MoPt2-type Pt2V (#71), +1% isotropic strain within the (001) plane | MEAM (force field) | strain energy: 3.608 meV/atom | mean biaxial stress (tension positive): 4.039 GPa
MgCd2ZnTe4 (magnesium cadmium zinc telluride) (#160) | r²SCAN | cell length a: 4.536 Å | lattice parameter c: 44.71 Å | density: 5.158 g/cm^3 | mean nearest-neighbour distance: 2.759 Å
CuCdAlS3 (copper cadmium aluminum sulfide) (#8), +2% isotropic strain within the (001) plane | r²SCAN | cell volume per atom: 20.8 Å3/atom
MgZn2O3 (magnesium zinc oxide) (#139), +1.6% (001) biaxial strain, out-of-plane dimension fixed | B1WC | computed minimum direct energy gap: 3.881 eV; vs expt.: MgZn2O3 (alloy, P63mc): band gap = 3.99 eV (film, optical transmission)
Pt-Cu-Al compound Pt2CuAl (#123) | MACE-MPA-0 (machine-learned potential) | minimum optical phonon frequency ω_min at the Γ point (imaginary modes negative): 99.94 cm⁻¹
HfSc3Ir2 (Fmm2), on the lattice of HfSc3Co2 | HSE (remark: without LO-TO splitting) | highest optical phonon frequency at Γ: 296 cm⁻¹
MgCu2HfTe4 (magnesium copper hafnium telluride) (#121), -3% isotropic strain within the (001) plane | LC-ωPBE | computed minimum direct energy gap: 6.096 eV
Fe-Pt-Pd compound FePt2Pd (#123) | HSE (remark: not the ground state) | magnetic moment per atom: 1.08 μB/atom
Ag-Pd-Ni compound Ag3Pd5Ni2 (#6) | GGA-PBEsol | Pd–neighbour distance averaged over the 12 closest atoms: 2.749 Å | Ag–neighbour distance averaged over the 12 closest atoms: 2.743 Å
GeIn2O6Zn (#148), constrained to the ZnIn2SiO6 lattice | HSE | computed minimum direct energy gap: 3.364 eV
Al3Cu2Sc2ZnZr (#38) | PET-OMat-S (machine-learned potential) (remark: without LO-TO splitting) | highest optical phonon frequency at Γ: 298 cm⁻¹
Ti-Mo-Cu-Ni compound Ti6Mo2Cu3Ni (#107) | PET-OMat-S (machine-learned potential) | highest phonon frequency at q = 0 for the cell used in the calculation: 275.3 cm⁻¹
Y-Pt-Ag compound Y2Pt2Ag (#71) | GGA-PBEsol | bulk modulus: 119 GPa
TlNaCu2Se2 (thallium sodium copper selenide) (#164) | r²SCAN | density: 6.499 g/cm^3 | mean nearest-neighbour distance: 2.654 Å | cell length a: 4.103 Å | average distance from the Tl site to its 12 nearest neighbors: 3.384 Å
Sr-Pd-Zn-Ga compound SrPdZnGa (#160) | PET-OMat-S (machine-learned potential) | cell volume per atom: 23.5 Å3/atom
Ba2Cl5 (barium chloride) (#72) | r²SCAN | minimum optical phonon frequency ω_min at the Γ point (imaginary modes negative): 57.32 cm⁻¹